First-principles data

At the r2SCAN level, Ba2 O6 Pt1 Zr1 [Fm-3m, no. 225] shows a lattice constant a of 8.220 Å, a ρ<sub>calc</sub> of 7.858 g/cc and a mean NN distance of 2.209 Å.
At the r2SCAN+D3(BJ) level, Te8 Ti3 Zr1 [R-3m, no. 166] (-1% axial strain in the [1-100] direction) shows a lattice constant a of 7.577 Å, a c of 20.75 Å, a ρ<sub>calc</sub> of 6.027 g/cc, a mean NN distance of 2.781 Å, a minimum first-shell distance around Te of 2.767 Å and a longest Te–X distance (X = first-shell neighbor) of 2.864 Å.
At the r2SCAN level, Cu2 P1 S4 [I-42m, no. 121] (+2.4% biaxial strain parallel to (001)) shows a lattice constant a of 5.607 Å, a c of 8.734 Å, a ρ<sub>calc</sub> of 3.462 g/cc, a mean NN distance of 2.121 Å, a minimum first-shell distance around S of 2.057 Å and a longest S–X distance (X = first-shell neighbor) of 2.283 Å.
According to r2SCAN+D3(BJ), Al1 In1 Se3 [C2/m, no. 12] (at 1.5 GPa) has a lattice constant a of 13.03 Å, a lattice constant b of 3.833 Å, a c of 10.17 Å, a ρ<sub>calc</sub> of 4.969 g/cc, a mean NN distance of 2.432 Å and a minimum first-shell distance around Se of 2.328 Å.
According to HSE06, Cd5 Hg2 S6 Se1 [Imm2, no. 44] (-2% axial strain in the [100] direction) has a lattice constant a of 4.112 Å, a lattice constant b of 4.193 Å, a c of 42.12 Å, a ρ<sub>calc</sub> of 5.646 g/cc, a mean NN distance of 2.555 Å and a minimum first-shell distance around Se of 2.636 Å.
At the r2SCAN level, As7 B1 Ga5 In1 [R3m, no. 160] (-3% axial strain in the [0001] direction) shows a lattice constant a of 3.996 Å, a c of 66.45 Å, a ρ<sub>calc</sub> of 5.413 g/cc, a mean NN distance of 2.360 Å, a minimum first-shell distance around Ga of 2.391 Å and a longest Ga–X distance (X = first-shell neighbor) of 2.436 Å.
According to HSE06, H1 S1 Y1 [P6<sub>3</sub>/mmc, no. 194] (+1% biaxial strain parallel to (11-20)) has a lattice constant a of 3.776 Å, a c of 7.464 Å, a ρ<sub>calc</sub> of 4.427 g/cc, a mean NN distance of 2.396 Å, a minimum first-shell distance around Y of 2.166 Å and a longest Y–X distance (X = first-shell neighbor) of 2.184 Å.
At the PBEsol level, Hf1 Mn4 Zr1 [F-43m, no. 216] shows a lattice constant a of 6.905 Å, a ρ<sub>calc</sub> of 9.874 g/cc and a mean NN distance of 2.580 Å.
At the PBEsol level, H6 Na1 Os1 Y1 [F-43m, no. 216] (at 8 GPa) shows a lattice constant a of 6.754 Å, a ρ<sub>calc</sub> of 6.645 g/cc and a mean NN distance of 1.856 Å.
At the r2SCAN level, Cd2HfO4 [C2/m] shows a lattice constant a of 11.13 Å, a lattice constant b of 3.277 Å, a c of 5.735 Å, a ρ<sub>calc</sub> of 8.188 g/cc, a mean NN distance of 2.103 Å and a conventional-cell β of 115.0 °.
According to r2SCAN, tetragonal silicon(IV) sulfide [I-42d, no. 122] has a lattice constant a of 5.543 Å, a c of 8.697 Å, a ρ<sub>calc</sub> of 2.292 g/cc and a mean NN distance of 2.136 Å. As measured, SiS2 (I-42d) has a = 5.42, c = 8.718 Å (diffraction). As measured, SiS2 (orthorhombic, Ibam) has a density of 2.04 g/cm³.
According to r2SCAN, Heusler Co<sub>2</sub>FeSi has a lattice constant a of 5.600 Å, a ρ<sub>calc</sub> of 7.632 g/cc and a mean NN distance of 2.425 Å. Experiment gives it a = 5.64 Å (L2_1 Heusler, powder X-ray diffraction).